Formula, Symmetry, System, Functional, Remark, Cell volume per atom [A^3/atom], lab value
Mn3AgN, P-4m2, -1% biaxial strain in the (001) plane, MACE-MPA-0 (machine-learned potential), doubtful, 12.3, unstrained Mn3AgN (Pm-3m): volume = 12.99 Å³/atom (diffraction)
SrTiO2Se, Pmm2, at 5 GPa, LDA, -, 15.6, -